First-principles data

With r2SCAN, we obtain for BaAl2As2O7 in No. 155 an average volume per atom of 16.4 Å³ per atom.
With r2SCAN, we obtain for GaSi3C3N in No. 6 an average volume per atom of 10.5 Å³ per atom.
With r2SCAN+rVV10, we obtain for Ba3LaBiS6 in No. 167 an average volume per atom of 28.6 Å³ per atom.
Calculations on Th3P4 in I-43d with r2SCAN yield an average volume per atom of 23.3 Å³ per atom. Measurements on it find a volume of 22.72 Å³/atom (diffraction).
With r2SCAN, we obtain for La6WO12 in No. 148 an average volume per atom of 16.0 Å³ per atom.
Calculations on CaMn2PN in No. 63 with r2SCAN yield an average volume per atom of 14.5 Å³ per atom.
Calculations on Tm(SeO3)Cl in Pnma with r2SCAN yield an average volume per atom of 17.9 Å³ per atom.
Calculations on RhSe2 in No. 62 with r2SCAN yield an average volume per atom of 19.7 Å³ per atom. In experiments on RhSe2 (Pa-3), the volume is 17.84 Å³/atom (diffraction).